Simulation summary

formula  space group  system  expt.  theory  result
Sr₂SH₂  P3̄m1, #164  -  -  TPSS  directional harmonic mean hole mass ⟨1/m_h*⟩⁻¹ 0.587 m₀
Ni₃Pd₂Mn₂  C2/m, #12  -  -  PET-OMat-S (machine-learned potential)  formation energy -0.06 eV atom⁻¹
VP4  C2/c  +1% biaxial strain in the (100) plane  VP4 (C2/c): a = 5.259, b = 10.997, c = 5.879 Å (structure refinement, on the paper's own axes)  r²SCAN  a 5.229 Å; length of lattice vector b 11.06 Å; unit cell dimension c 5.900 Å; mass density 3.643 g/cm3; mean NN distance 2.235 Å; d_min(V–first shell) 2.349 Å
ZnRbP  P6̄m2, #187  -  -  BEEF-vdW  formation energy -0.45 eV atom⁻¹